r²SCAN run on La3Pd4Zn4 in C2/m finished: volume = 21.3 Å³/atom
r²SCAN run on La2Pt4Ge3P in Pm finished: electrons per atom (filled shells, Ge 4s) = 1.4, band centre from the Fermi level (filled shells, Ge 4s) = -9.10 eV, electrons per atom (filled shells, Ge 4p) = 2.7, band centre from the Fermi level (filled shells, Ge 4p) = -3.78 eV, electrons per atom (filled shells, P 3p) = 3.6, band centre from the Fermi level (filled shells, P 3p) = -4.78 eV
r²SCAN run on Fe3Pt in R-3m finished: resistivity times mean free path along worst axis = 10.8 ×10⁻¹⁶ Ω m², spin polarisation of current = 55 %
r²SCAN run on Ba2Pt3Ge5 in Ibam finished: states at the Fermi level = 0.36 per eV per atom
r²SCAN run on Ca2MnRh2 in C2/c finished: field gradient Vzz (Ca) = 2.85 ×10²¹ V/m², field gradient's asymmetry (Ca) = 0.72, quadrupole coupling size (Ca) = 2.81 MHz, highest NQR line (Ca) = 0.569 MHz, field gradient Vzz (Mn) = -4.86 ×10²¹ V/m², field gradient's asymmetry (Mn) = 0.54
r²SCAN run on Ba3Zn3Si2 in Cmcm finished: mean Bader charge (Ba) = 1.18 e, mean Bader charge (Zn) = -0.41 e, mean Bader charge (Si) = -1.15 e
r²SCAN run on perovskite NdRhO3 in Pnma finished: electron density of states mass = 5.9 m_e, effective density of conduction states at 300 K = 3.6e+20 per cm³, distance to the next conduction band = 0.00 eV, hole mass = 2.1 m_e, hole density of states mass = 2.0 m_e, effective density of valence states at 300 K = 7.2e+19 per cm³
HSE run on KV3O8 in P2_1/m finished: computed least direct gap = 3.62 eV, computed band gap with spin-orbit coupling = 3.46 eV [lab value: smallest direct gap 2.23 eV (powder, diffuse reflectance), band gap 1.91 eV (powder, diffuse reflectance)]
r2SCAN+rVV10 run on HgSbAs in P3m1 finished: electrons per atom (filled shells, As 4s) = 1.8, band centre from the Fermi level (filled shells, As 4s) = -11.06 eV, electrons per atom (filled shells, As 4p) = 3.6, band centre from the Fermi level (filled shells, As 4p) = -3.63 eV
HSE run on Cs3LuAs2 in Ibam finished: computed least direct gap = 1.29 eV, computed band gap with spin-orbit coupling = 1.29 eV
HSE run on Li3CuV4O12 in C2 finished: computed least direct gap = 1.97 eV, computed band gap with spin-orbit coupling = 1.92 eV
r²SCAN run on CrMnP in P-62m finished: volume = 13.1 Å³/atom
r²SCAN run on Y3Ag2Zn2 in C2/m finished: colour CIELAB (L*) = 76, colour CIELAB (a*) = 3, colour CIELAB (b*) = 2, colour CIELAB (C*) = 3
r²SCAN run on La3Ni2Rh2As4 in P-3m1 finished: unscreened plasma energy of free electrons = 3.28 eV, least unscreened plasma energy over polarisations = 0.59 eV, lowest plasmon = 14.71 eV, sunlight absorbed by an opaque piece = 52 %, daylight through a 10 nm film = 34 %, width of hyperbolic range = 0.33 eV
r²SCAN run on LaAl7 in Fm-3m finished: unscreened plasma energy of free electrons = 6.68 eV, lowest plasmon = 14.56 eV, plasmonic quality −ε1/ε2 at 633 nm = 0.43, sunlight absorbed by an opaque piece = 21 %, daylight through a 10 nm film = 10 %, mean interband ε2 from 800 to 2500 nm = 67
r2SCAN+rVV10 run on Fr2Li2HfPo4 in C222 finished: nearest neighbours (Hf–Po) = 2.80 Å, nearest neighbours (Li–Po) = 2.88 Å, nearest neighbours (Fr–Po) = 4.07 Å
r2SCAN+rVV10 run on Na2BiSnBr8 in P2/m finished: hole mass (at 2° from [101]) = 1.2 m_e, hole mass (along b) = 6.3 m_e, hole mass (along [10−1]) = 8.5 m_e
r²SCAN run on RhIrZnGa in F-43m finished: volume = 13.5 Å³/atom
r2SCAN+rVV10 shifted to the HSE06 gap run on K3Sc2USe6 in C2/m finished: refractive index at 589 nm (at 29° from b) = 1.97, refractive index at 589 nm (at 29° from a) = 2.09, refractive index at 589 nm (nearly perpendicular to the ab plane) = 2.30
r2SCAN+rVV10 run on CsCrSnSe4 in Pm finished: mean Bader charge (Cs) = 0.81 e, mean Bader charge (Cr) = 1.28 e, mean Bader charge (Sn) = 1.40 e, mean Bader charge (Se) = -0.87 e
r²SCAN run on CoNi2RhIr in P2_1/m finished: formation energy = 0.02 eV/atom
r2SCAN+rVV10 run on C12H11CuIN3S2 in P-1 finished: quadrupole coupling size (I) = 505 MHz, highest NQR line (I) = 148 MHz
r2SCAN+rVV10 run on GaSiTe3 in P-31m finished: electrons per atom (filled shells, Ga 4s) = 1.2, band centre from the valence band top (filled shells, Ga 4s) = -6.36 eV, electrons per atom (filled shells, Ga 4p) = 1.9, electrons per atom (filled shells, Si 3p) = 2.6, electrons per atom (filled shells, Te 5s) = 1.8, band centre from the valence band top (filled shells, Te 5s) = -10.78 eV
r²SCAN run on TlInF4 in C2/c finished: field gradient Vzz (Tl) = -7.57 ×10²¹ V/m², field gradient's asymmetry (Tl) = 0.66, field gradient Vzz (In) = -10.0 ×10²¹ V/m², field gradient's asymmetry (In) = 0.06, quadrupole coupling size (In) = 187 MHz, highest NQR line (In) = 31.2 MHz